We ran GW (G0W0@r²SCAN) on rhombohedral ZrTiSe$_2$H$_2$Br$_2$ in R3m (-2.25% biaxial strain in the (0001) plane) and found that its calculated min. direct gap is 2.664 eV.
We ran PBEsol+SOC on tetragonal ordered InAs$_{0.5}$P$_{0.5}$ in P4/mmm (+2.25% shear strain between [001] and [110]) and found that its mean density of states in a window of roughly ±0.2 eV centred on E$_F$ is 0.577 states/eV per atom and its average v$_F$ is 6.609 10⁵ m/s.
When trigonal LaZrNbO$_6$ in P$\bar{3}$1c (on the lattice of LaTiNbO6) is calculated with SevenNet-l3i5 (machine-learned potential), the modulus of rigidity (Hill average) is 50.80 GPa, the VRH-averaged elastic modulus E is 138.7 GPa, the elastic modulus C$_{11}$ is 283.4 GPa, the elastic modulus C$_{12}$ is 178.7 GPa, the elastic modulus C$_{13}$ is 132.6 GPa and the elastic modulus C$_{33}$ is 174.4 GPa.
We ran GGA-PBEsol on hexagonal Hf$_3$Zr$_3$GeSi$_2$ in P$\bar{6}$2m and found that its V/N is 19.1 Å3/atom.
When monoclinic Sr$_2$As$_2$O$_2$Se$_3$ in C2/m is calculated with HSE, the average distance from the As site to the atoms in its nearest-neighbour shell is 1.755 Å.
When C8H6I4 in P-1 (at 1.5 GPa) is calculated with LDA, the V/N is 14.4 Å3/atom.
We ran HSE06+D3 on Sc2CI2 in R-3m (started as R-3m) and found that its calculated min. direct gap is 1.935 eV and its energy relative to the P$\bar{3}$m1 phase is 0.36 meV per atom.
When orthorhombic Li$_2$Mn$_2$SnO$_6$ in Cmce is calculated with PBE+U, the V/N is 11.7 Å3/atom.
When orthorhombic RhNiPt$_2$Al$_4$ in Imm2 is calculated with GGA-PBEsol, the mean density of states in a window of roughly ±0.4 eV centred on E$_F$ is 0.423 states/eV per atom.
When HfRh4In2Si in P4/mmm (+2% biaxial strain in the (001) plane) is calculated with GGA-PBEsol, the mean density of states in a window of roughly ±0.2 eV centred on E$_F$ is 0.619 states/eV per atom and the avg. in-plane stress (+ = tension) is 3.177 GPa.
When tetragonal NbCo$_3$Al$_2$ in P4/mmm is calculated with LDA, the mean density of states in a window of roughly ±0.2 eV centred on E$_F$ is 0.514 states/eV per atom.
When Li2NbVS4 in P-6m2 is calculated with SevenNet-l3i5 (machine-learned potential), the modulus of rigidity (Hill average) is 41.87 GPa, the VRH-averaged elastic modulus E is 105.5 GPa, the elastic modulus C$_{11}$ is 160.2 GPa, the elastic modulus C$_{12}$ is 65.93 GPa, the elastic modulus C$_{13}$ is 30.10 GPa and the elastic modulus C$_{33}$ is 109.2 GPa.
When Sr2VS4 in I4/mmm is calculated with r²SCAN, the mean density of states in a window of roughly ±0.2 eV centred on E$_F$ is 0.345 states/eV per atom, the spin polarization near E$_F$ is 84.35 % and the maximum local spin moment is 1.121 μB.
We ran GGA-PBEsol on rhombohedral Cs$_3$MoO$_3$F$_3$ in R3 and found that its formation energy per atom is -2.51 eV atom⁻¹.
When Nb2Ru3Sn2 in R3m is calculated with PET-OMAD-S (machine-learned potential), the wavenumber of the lowest-lying optical phonon at the Brillouin zone centre (negative if imaginary) is 107.3 cm^-1.
When tetragonal Fe$_2$AlS$_2$ in I4/mmm is calculated with HSE, the calculated electronic band gap is 0.00 eV.
We ran rev-vdW-DF2 on triclinic GeSbF$_5$ in P1 (remark: doubtful) and found that its average electron effective mass is 1.35 m_0.
When orthorhombic Pb$_3$Cd$_2$Se$_2$Te$_3$ in Immm is calculated with r²SCAN, the orientationally averaged effective hole mass (harmonic average) is 0.336 m_0.
We ran Stillinger-Weber (force field) on CdHgZn2S4 in C2 and found that its V/N is 22.3 Å3/atom.
We ran LDA on monoclinic PtAgCu$_2$ in P2/m and found that its calculated electronic band gap is 0.00 eV.
When NdGeSi in Cmcm is calculated with r²SCAN, the mean density of states in a window of roughly ±0.2 eV centred on E$_F$ is 0.643 states/eV per atom, the spin polarization near E$_F$ is -3.83 % and the maximum local spin moment is 3.167 μB.
When tetragonal Hf$_3$Te$_2$ in I4/mmm (+2.25% uniaxial strain along [100]) is calculated with r²SCAN+D3(BJ), the unit-cell edge length c is 18.13 Å, the calculated density is 10.59 g cm⁻³, the average nearest-neighbor distance is 2.939 Å, the d$_{min}$(Te–first shell) is 2.922 Å, the longest Te–X distance (X = first-shell neighbor) is 3.011 Å and the mean lateral strain ε$_{lat}$ is -0.723 %. Measurements on unstrained Hf3Te2 (I4/mmm) find a = 3.684, c = 17.901 Å (cell quoted from ICSD entry 75936).
When monoclinic ordered Sn$_{0.25}$Si$_{0.75}$O$_2$ in C2 is calculated with revTPSS, the calculated electronic band gap is 4.07 eV.
We ran GGA-PBEsol on CoPtCu6 in P-6m2 and found that its calculated electronic band gap is 0.00 eV.
We ran revM06 on TlGaF6 in R-3 (+1.5% biaxial strain in the (0001) plane) and found that its calculated electronic band gap is 7.24 eV.
We ran GGA-PBEsol on tetragonal Cr$_8$Ir in I4/mmm (+3% uniaxial strain along [001], other dimensions held) and found that its calculated electronic band gap is 0.00 eV.
When TiSn3S4Te4 in C2 (+1.5% biaxial strain in the (100) plane) is calculated with HSE, the calculated electronic band gap is 0.00 eV.
When orthorhombic Cu2HgSnTe4 in #39 is calculated with BLYP, the formation energy per atom is -0.16 eV atom⁻¹.
We ran r²SCAN on cubic ErPdAs in F$\bar{4}$3m and found that its V/N is 21.0 Å3/atom.
When tetragonal SrAg$_4$Ge$_3$ in P4/mmm (on the lattice of SrZn4Ge3) is calculated with MACE-MPA-0 (machine-learned potential), the modulus of rigidity (Hill average) is 22.68 GPa, the VRH-averaged elastic modulus E is 62.99 GPa, the elastic modulus C$_{11}$ is 139.5 GPa, the elastic modulus C$_{12}$ is 53.61 GPa, the elastic modulus C$_{13}$ is 82.53 GPa and the elastic modulus C$_{33}$ is 134.0 GPa.
When trigonal MgZn$_2$SeTe$_2$ in P3m1 is calculated with TPSSh, the calculated min. direct gap is 1.368 eV.
We ran r²SCAN on tetragonal Ta$_2$CoCu in I4/mmm and found that its calculated density is 13.97 g cm⁻³, its average nearest-neighbor distance is 2.575 Å, its lattice parameter a is 3.844 Å, its unit-cell edge length c is 15.59 Å and its average distance from the Ta site to the atoms in its nearest-neighbour shell is 2.774 Å.